First-principles data

Within r2SCAN+SOC, Ag₂TiSeTe₂ (Cmc2₁) is found to have a V/N of 29.3 Å^3/atom.
Within HSE06, MgAlAsO (Pca2₁) is found to have a V/N of 16.6 Å^3/atom.
Within PET-OMat-S (machine-learned potential), Ti2Si (P4/nmm) is found to have a V/N of 15.8 Å^3/atom.
Within HISS, antiperovskite Sc3InN (Pm-3m) is found to have a V/N of 17.5 Å^3/atom. As measured, it has a volume of 17.60 Å³/atom (diffraction).
Mo₂WSe₆ (Cm) (at 0.5 gigapascals) was studied in rVV10, where its V/N equals 21.1 Å^3/atom.
Within PBEsol, InGa₅Sb₆ (R3) ((0001) plane strained biaxially by +1%) is found to have a V/N of 29.9 Å^3/atom.
ilmenite-type ZnTiO₃ (R3̄) (+1.5% strain applied along the [0001] axis) was studied in LDA, where its V/N equals 10.0 Å^3/atom.
Cs₂Cu₂Cl₂IBr (Amm2) (+1.5% strain applied along the [001] axis) was studied in HSE06, where its V/N equals 33.3 Å^3/atom.
Ta10MoW (C2/m) (-0.75% biaxial strain in the (001) plane) was studied in r2SCAN, where its V/N equals 17.5 Å^3/atom.
Within SevenNet-l3i5 (machine-learned potential), Ba2CuO2F (R-3m) (-1% biaxial strain in the (0001) plane) is found to have a V/N of 22.5 Å^3/atom.
MgAg₆Al (P4/mmm) was studied in rMS-RPBEl, where its V/N equals 17.1 Å^3/atom.
Within PET-OMat-S+D3(BJ) (machine-learned potential), In₃AlP₃Sb (Pmm2) ((100) plane strained biaxially by +3%) is found to have a V/N of 27.3 Å^3/atom.
Ca₃Ag₂Ga (Cmmm) was studied in HSE06, where its V/N equals 25.6 Å^3/atom.
CsRbLi₄Cl₆ (C2/m) was studied in SevenNet-0+D3(BJ) (machine-learned potential), where its V/N equals 23.3 Å^3/atom.
Within PET-MAD-S 1.6 (machine-learned potential), SrAg₂Zn₂ (I4/mmm) is found to have a V/N of 21.6 Å^3/atom.
K₂PBr₅ (C2) was studied in r2SCAN, where its V/N equals 40.3 Å^3/atom.
YCuSnS3 (Ama2) was studied in CAM-B3LYP, where its V/N equals 23.1 Å^3/atom.
W₃MoN₄ (P6̄m2) was studied in PBEsol, where its V/N equals 10.0 Å^3/atom.
Within rVV10, NiAs-type PtSn is found to have a V/N of 21.6 Å^3/atom. When PtSn (P63/mmc) is measured, the volume is 19.91 Å³/atom (diffraction).
Within PBEsol, Cd₃MgO₄ (Pmmm) is found to have a V/N of 12.2 Å^3/atom.
CuGa₂AsSeS (C222₁) was studied in PBEsol, where its V/N equals 20.8 Å^3/atom.
Within PBEsol, ScAl₂Si₂ (P3̄m1) is found to have a V/N of 18.1 Å^3/atom.
Within r2SCAN, Cu2ZnSiS2Te2 (C2) (+0.75% biaxial strain in the (001) plane) is found to have a V/N of 22.0 Å^3/atom.
Nb₂CSi (Pmn2₁) was studied in PBEsol, where its V/N equals 13.9 Å^3/atom.
Within MS1, RbAlO₂ (I4̄2d) is found to have a V/N of 15.8 Å^3/atom. In the lab, RbAlO2 (Fd-3m) shows a volume of 15.47 Å³/atom (diffraction).
Pb₄CdS₅ (R3̄m) was studied in PBEsol, where its V/N equals 24.4 Å^3/atom.
Within HSE06, CdBe₅S₄Te₂ (P3m1) is found to have a V/N of 18.7 Å^3/atom.
Within SevenNet-0 (machine-learned potential), Au₃Pd₂ (Immm) is found to have a V/N of 17.1 Å^3/atom.
Within r2SCAN, Li₂SrBr₄ (C2/m) is found to have a V/N of 31.0 Å^3/atom.
Within rVV10, W₂S₃Se (Pm) is found to have a V/N of 19.3 Å^3/atom.
β-BeO (-2% strain applied along the [110] axis) was studied in MN15, where its V/N equals 7.1 Å^3/atom. As measured, unstrained BeO (P42/mnm) has a volume of 6.97 Å³/atom (diffraction).
hexagonal CdTe (at 4 gigapascals) was studied in r2SCAN, where its V/N equals 32.5 Å^3/atom. When CdTe (F-43m) at ambient pressure is measured, the volume is 34.01 Å³/atom (diffraction).